With DFT (r2SCAN), we obtain for the NiO4Zn2 (110) surface [P4122, #91] (non-spin-polarized) a surface formation energy of 1.45 J/m². Calculations on the Ge34Sb5 (001) surface [P-1, #2] with DFT (r2SCAN) yield a r2SCAN-calculated energy of nondissociative adsorption of H2O of -0.45 eV. With DFT (r2SCAN), we obtain for the BBe8Cl3F16 (0001) surface [P6/m, #175] a surface formation energy of 0.01 J/m². With DFT (r2SCAN), we obtain for Au2Mg [I4/mmm, #139] a net magnetization of 0.00 Bohr magnetons per atom. Calculations on CdZn3In4Ge4N12 [P1] with DFT (r2SCAN) yield an ε∞ (r2SCAN) of 6.39. Calculations on FeNi2O6Sb [R3, #146] with hybrid DFT (HSE06) yield a net magnetization of 0.00 Bohr magnetons per atom. With DFT (r2SCAN), we obtain for MoN8Sc3Zr4 [I4/mmm, #139] a volumetric mass density of 6.38 g/cm^3, a cohesive energy per atom of 6.79 eV atom⁻¹ and a DOS at EF of 0.226 per eV per atom. Calculations on Ti2CdN [R-3m] with DFT (r2SCAN) yield a volume of 14.3 Å³ per atom. Calculations on Cs2O3Sn2 [R-3m, #166] with DFT (r2SCAN) yield a volume of 26.3 Å³ per atom. When Cs2O3Sn2 (Pnma) is measured, the volume is 26.63 Å³/atom (diffraction). With hybrid DFT (HSE06), we obtain for NbO2Rb [P63/mmc, #194] a calculated Eg^dir of 2.18 eV and a bandgap calculated with spin–orbit coupling (SOC) of 1.46 eV. With rev-vdW-DF2, we obtain for Co2Ga4GeMg [P2, #3] a calculated energy band gap of 0.00 eV. Calculations on Lu2BiO2 [P-3m1] with r2SCAN+rVV10 yield a net magnetization of 0.00 Bohr magnetons per atom. With DFT (r2SCAN), we obtain for the Ir5Si4 (10-1) surface [P2/m, #10] an E_vac − EF of 4.92 eV. Calculations on CdIn2N4Sn [Pmn21, #31] with the study of doping limits (r2SCAN+rVV10, against HSE06's band edges) yield a p-type dopability limit above the valence band edge of 2.00 eV and an n-type Fermi-level limit below EC of -1.76 eV. Calculations on the As2Ca15Mg6S12Sb4 (102) surface [C2/m, #12] with r2SCAN+rVV10 (remark: may be polar) yield a surface formation energy of 0.69 J/m². Calculations on C4KTe4Zr6 [P2/m, #10] with r2SCAN+rVV10 yield a volume of 20.9 Å³ per atom. With DFT (r2SCAN), we obtain for Li2Rh2B [P4/mbm] a net magnetization of 0.00 Bohr magnetons per atom. Calculations on Li2Ga5Se8 [P-4] with r2SCAN+rVV10 yield a volumetric mass density of 4.51 g/cm^3, an E_hull (compound itself excluded from the hull) of 97 meV/atom, a cohesive energy per atom of 3.45 eV atom⁻¹ and a DOS at EF of 0.16 per eV per atom. Calculations on O18Sr11Ta3 [P-3, #147] with DFT (r2SCAN) yield a maximum atomic magnetic moment μ_max of 0.22 μ_B and a Js of 0.00 T. With DFT (r2SCAN), we obtain for Cu in dilute solid solution in C3Mg2N7Sc2Zr6 [Pmmm, #47] a solution energy of Cu relative to its pure element of 3.38 eV, a copper solution energy E_sol at saturation of 3.52 eV, a change in supercell volume due to one Cu atom of 1.2 Å³ and a heat of solution at saturation minus that from the element of 0.14 eV. Calculations on Bi2Os2Ti3 [I4/mmm, #139] with DFT (r2SCAN) yield a net magnetization of 0.00 Bohr magnetons per atom. Calculations on Al2P2SZn [Cmc21, #36] with HSEsol yield a ΔEf of -0.76 eV atom⁻¹. Calculations on Ba3Na2O4 [R-3m, #166] with r2SCAN+rVV10 yield a volumetric mass density of 5.19 g/cm^3, an E_hull (compound itself excluded from the hull) of 4 meV/atom and a cohesive energy per atom of 4.60 eV atom⁻¹. With r2SCAN+rVV10, we obtain for HS2Ta [R3m, #160] a net magnetization of 0.00 Bohr magnetons per atom.